DFT results

1. K₂PbSnAs₂ (112̄0) surface (P3m1), film 4.2 angstroms in thickness: HSE calculated bandgap energy 1.40 eV
2. Ge₅SSe₃Te (112̄0) surface (R3m), film 5.9 angstroms in thickness: LDA calculated bandgap energy 0.82 eV
3. Ti₃Pd₄In₂ (P3̄m1): MS-B86bl calculated bandgap energy 0.00 eV
4. CaO₂ (010) surface (Pna2₁), film 5.4 angstroms in thickness: N12-SX calculated bandgap energy 2.84 eV
5. As₂O₃ (C2), sheet, 2L: rVV10 calculated bandgap energy 3.53 eV; vs experiment: bulk As2O3 (monoclinic, P21/c): band gap = 4.0 eV
6. IrCoGa₂ (110) surface (P4/mmm), film 6.3 angstroms in thickness: HISS calculated bandgap energy 0.00 eV
7. Mg2PtSn (P4/mmm), (110) surface, 6.6 Å film: GGA-PBEsol calculated bandgap energy 0.00 eV
8. AgBiF4 (P4/mmm): CAM-B3LYP calculated bandgap energy 6.96 eV
9. Zn₆SnO₈ (Fm3̄m): r²SCAN (remark: doubtful: two programs disagree under PBEsol) calculated bandgap energy 1.68 eV
10. Cd₄ZnO₅ (112̄0) surface (R3m), film 3.5 angstroms in thickness: GGA-PBEsol calculated bandgap energy 1.13 eV; vs experiment: Cd0.8Zn0.2O (alloy, Fm-3m): optical gap = 2.52 eV (film, Optical gap)
11. ScPtAl (001) surface (Pnma), film 3.8 angstroms in thickness: HSE calculated bandgap energy 0.00 eV
12. LaHCl₂ (R3m): HSE06+D3 calculated bandgap energy 5.74 eV